Simulation summary

- SnS2 in Fd-3m: PET-OMAD-S (machine-learned potential) atomic volume 22.9 Å^3/atom
- wurtzite AlN in P6_3mc, neutral nitrogen self-interstitial (N_i), 36-atom cell: PBEsol computed widest DOS gap near the Fermi level E_F 2.066 eV, computed HOMO-LUMO energy gap ΔE_HL 0.161 eV [measured: undoped AlN (wurtzite, P63mc): band gap 6.0 eV (300 K)]
- monoclinic NiAl5 in C2/m: PBEsol atomic volume 14.6 Å^3/atom
- hexagonal Ag3Au3Sn2 in P-6m2: r²SCAN (remark: doubtful) average DOS within approximately ±0.4 eV of the Fermi level 0.253 states/eV per atom
- Th2S3-type Ti2O3: PBEsol (remark: doubtful: the gap is so narrow that the bands may be crossed or inverted) computed lowest direct bandgap 0.184 eV
- rhombohedral Hg2AsI in R3m, (11-20) surface, 6.7 Å film: PBE (remark: doubtful: it includes the strain energy of another functional's geometry) E_surf 0.16 J m-2
- rhombohedral TiTaCN in R3m, (11-20) surface, 6.1 Å film: PBE (remark: doubtful: it includes the strain energy of another functional's geometry) E_surf 3.05 J m-2
- rhombohedral ordered In0.5Al0.5P0.5Sb0.5 in R3m: PBE average DOS within approximately ±0.4 eV of the Fermi level 0.113 states/eV per atom
- rhombohedral WTi3C4 in R-3m: PBEsol average DOS within approximately ±0.4 eV of the Fermi level 0.286 states/eV per atom
- TaNbC in P3m1: PBE ΔE_f -0.61 eV atom⁻¹
- trigonal TiTaNb2C2 in P3m1: TPSS average DOS within approximately ±0.4 eV of the Fermi level 0.576 states/eV per atom
- HgSbSe3, sheet: GLLB-SC computed E_gap 1.31 eV
- alpha-NaVO3 in C2/c: PET-MAD-S 1.6 (machine-learned potential) atomic volume 13.8 Å^3/atom [measured: NaVO3 (Cc): volume 13.74 Å³/atom (diffraction)]
- monoclinic MgSiO3 in C2/m, (100) surface, 12.3 Å film: LDA electron affinity 3.72 eV
- Sb2Se3, mercury replacing antimony (Hg_Sb) in a sheet, 1 in 14: PBEsol a-axis length 3.989 Å, separation of the outermost nuclei along the surface normal 6.937 Å, average distance from the impurity site to the 6 nearest atoms 3.188 Å, relative variation of the area per atom -0.431 %
- tetragonal Sr2TiNbO6 in I4/m: AM05 atomic volume 12.5 Å^3/atom
- neighborite (NaMgF3): r²SCAN+rVV10 atomic volume 11.0 Å^3/atom [measured: volume 11.20 Å³/atom (175 K, diffraction)]
- orthorhombic Sc2AlN3 in Immm: mBJ electron effective mass m* 0.43 m0
- rhombohedral VCoNiSi3 in R3m: MACE-MPA-0 (machine-learned potential) Voigt–Reuss–Hill shear modulus 62.57 GPa, Hill Young's modulus E_H 165.7 GPa, second-order elastic constant C11 245.2 GPa, second-order elastic constant C12 106.5 GPa, second-order elastic constant C13 119.4 GPa, second-order elastic constant C33 233.9 GPa
- orthorhombic ordered SnS0.5Se0.5 in Amm2, nanosheet, 2 layers: LDA computed E_gap 0.77 eV
- monoclinic ordered WGe0.75Si1.25 in Cm, vanadium replacing tungsten (site 2 of 4), 1 in 12: PBEsol a-axis length 8.577 Å, b-axis lattice constant 3.231 Å, unit-cell edge length c 12.57 Å, average distance from the impurity site to the 10 nearest atoms 2.623 Å, atomic volume change ΔΩ/Ω_0 -0.432 %
- cubic BaSrMgWO6 in F-43m: r²SCAN atomic volume 12.9 Å^3/atom
- rhombohedral ordered Ga0.5Al0.5Sb0.75As0.25 in R3m: WC (remark: doubtful: it includes the strain energy of another functional's geometry) ΔH_mix relative to GaAlSb2 (R3m) and GaAlAs2 (R3m) 17.86 meV atom⁻¹
- triclinic GaAl2P3 in P1, indium replacing aluminum (In_Al) (site 2 of 4), 1 in 8: PBE computed widest DOS gap near the Fermi level E_F 1.601 eV, computed HOMO-LUMO energy gap ΔE_HL 1.601 eV
- Sn2Ge2TeSe3 in Cm: r²SCAN atomic volume 27.1 Å^3/atom
- Ni, (10-10) thin film, about 9 Å thick, with Cu for the outermost Ni: revPBE net magnetization 0.46 μB/atom
- Ga3AsSb2 in P3m1, neutral As-on-Sb antisite (site 1 of 2), under +3% of biaxial strain in the (0001) plane ({111} on the underlying cubic axes), 24-atom cell: LDA (remark: doubtful) average DOS within approximately ±0.4 eV of the Fermi level 0.063 states/eV per atom
- rhombohedral Tl2O in R-3m, nanosheet, 4 layers: LDA (VWN) reciprocal of the direction-averaged inverse hole effective mass 0.197 m0
- rhombohedral NaAgClBr in R3m, (11-20) surface, 4.1 Å film: LDA electron affinity 3.17 eV
- phoenicochroite (CrPb2O5): r²SCAN a-axis length 13.99 Å, b-axis lattice constant 5.705 Å, unit-cell edge length c 7.159 Å [measured: a = 14.001, b = 5.675, c = 7.137 Å (on the paper's own axes)]
- trigonal TiZr2N3 in P-3m1, neutral missing titanium atom (v_Ti), 24-atom cell, from the pure elements: SCAN (remark: doubtful: it includes the strain energy of another functional's geometry) energy of formation 3.33 eV
- monoclinic AuIn4 in C2/m, (100) surface, 6.0 Å film: PBEsol average DOS within approximately ±0.2 eV of the Fermi level 0.472 states/eV per atom